{"formula": "alpha-TeO₂", "sg": "P4₁2₁2", "case": "-2% biaxial strain parallel to (110)", "expt.": "unstrained TeO2 (alpha-TeO2 (paratellurite), P41212): smallest direct gap 3.79 eV (powder, diffuse reflectance spectroscopy)", "xc": "DFT-HSE06", "calculated direct band gap [eV]": 4.158}
{"formula": "ordered AlP₀.₂₅As₀.₅Sb₀.₂₅", "sg": "R3m", "case": "at a pressure of 3 GPa", "xc": "DFT-r2SCAN", "a [Å]": 4.011, "unit-cell parameter c [Å]": 39.45, "ρ_calc [g/cc]": 3.720, "mean nearest-neighbor separation [Å]": 2.421, "shortest center-to-vertex distance in the As coordination polyhedron [Å]": 2.423, "longest As–X distance (X = first-shell neighbor) [Å]": 2.447}
{"formula": "Li₇TaO₆", "sg": "R3", "xc": "DFT-r2SCAN", "ε(0)": 12.3}
{"formula": "SnPbGe₃Si₃", "sg": "Pm", "case": "-1% biaxial strain parallel to (001)", "xc": "DFT-PBEsol", "calculated VBM–CBM gap [eV]": 0.00}
{"formula": "MgZnC4N4S4", "sg": "I-4", "xc": "DFT (LDA)", "remark": "doubtful: it relaxed to a cell whose proportions differ from the given one's by over 8%", "CBM effective mass [m0]": 3.16}
{"formula": "TaNbInC", "sg": "P6̄m2", "xc": "DFT-HSE06", "volume [Å^3/atom]": 15.5}
{"formula": "LuInGa₂N₄", "sg": "P3m1", "xc": "DFT-r2SCAN", "harmonic mean of the directional hole effective masses [m0]": 0.717}
{"formula": "Mg₂OS", "sg": "Pmmn", "case": "at a pressure of 4 GPa", "xc": "ωB97X", "calculated direct band gap [eV]": 9.428}
{"formula": "SrPb₂Bi", "sg": "P4/mmm", "xc": "vdW-DF-C09", "average Fermi velocity [10⁵ m/s]": 6.303}
{"formula": "LiSnAs", "sg": "P63mc", "xc": "DFT-PBEsol", "lowest q = 0 optical phonon frequency ν_opt (minus sign if imaginary) [cm^-1]": 48.07}
{"formula": "CuGePTe", "sg": "R3m", "xc": "DFT-HSE06", "lowest q = 0 optical phonon frequency ν_opt (minus sign if imaginary) [cm^-1]": 52.59}
{"formula": "TlAsS₂", "sg": "R3m", "xc": "LC-ωPBE+SOC", "lowest q = 0 optical phonon frequency ν_opt (minus sign if imaginary) [cm^-1]": -178.0}
{"formula": "BaLaZnIn₃", "sg": "P3m1", "xc": "MACE-MPA-0 (machine-learned potential)", "formation energy from the elements [eV atom⁻¹]": -0.45}
{"formula": "YRh₂NiB", "sg": "P4/mmm", "xc": "PET-MAD-S 1.6 (machine-learned potential)", "volume [Å^3/atom]": 14.0}
{"formula": "HfMoGe", "sg": "Pnma", "case": "(010) in-plane biaxial strain of +1%, no out-of-plane cell relaxation", "xc": "SevenNet-0 (machine-learned potential)", "lowest q = 0 optical phonon frequency ν_opt (minus sign if imaginary) [cm^-1]": 54.77}
{"formula": "Ru₃Pt", "sg": "Pm3̄m", "xc": "DFT-PBEsol", "volume [Å^3/atom]": 13.7}
{"formula": "Ta2WMo", "sg": "F-43m", "xc": "DFT-r2SCAN", "a [Å]": 6.449, "ρ_calc [g/cc]": 15.89, "mean nearest-neighbor separation [Å]": 2.792}
{"formula": "Ca₆Ni₂PdIn₃", "sg": "Cmmm", "xc": "PET-OMat-S (machine-learned potential)", "remark": "doubtful: it relaxed to a cell whose proportions differ from the given one's by over 8%", "transverse acoustic velocity v_T in polycrystalline form [km s⁻¹]": 2.092, "elastic Debye temperature θ_D [K]": 238.5}
{"formula": "Hf₃Sn₂SSe₉", "sg": "P3m1", "xc": "vdW-DF2", "calculated VBM–CBM gap [eV]": 0.46}
{"formula": "CaPbMo₂O₈", "sg": "I4̄", "xc": "DFT-PBEsol", "formation energy from the elements [eV atom⁻¹]": -2.21}
{"formula": "ordered Cd₀.₄Zn₀.₆Se₀.₆Te₀.₄", "sg": "R3m", "case": "-0.5% biaxial strain parallel to (112̄0)", "xc": "Stillinger-Weber (force field)", "total energy per atom referenced to zero strain [meV per atom]": 0.440, "mean biaxial stress (tension positive) [GPa]": -0.520}
{"formula": "Ga₂AlN₃", "sg": "I4̄m2", "case": "-0.75% biaxial strain parallel to (110)", "xc": "PBEsol+D3(BJ)", "total energy per atom referenced to zero strain [meV per atom]": 0.997, "mean biaxial stress (tension positive) [GPa]": -1.976}
{"formula": "Ga₃Al₂N₄Sb", "sg": "Cm", "xc": "DFT-PBEsol", "formation energy from the elements [eV atom⁻¹]": -0.52}
{"formula": "Ca₂La₂Ru", "sg": "P4/mmm", "xc": "PET-OMat-S (machine-learned potential)", "elastic stiffness coefficient c44 [GPa]": 13.53, "Poisson's ratio (Voigt–Reuss–Hill average)": 0.315, "polycrystalline longitudinal elastic wave velocity v_l [km s⁻¹]": 3.601, "transverse acoustic velocity v_T in polycrystalline form [km s⁻¹]": 1.871, "elastic Debye temperature θ_D [K]": 189.3}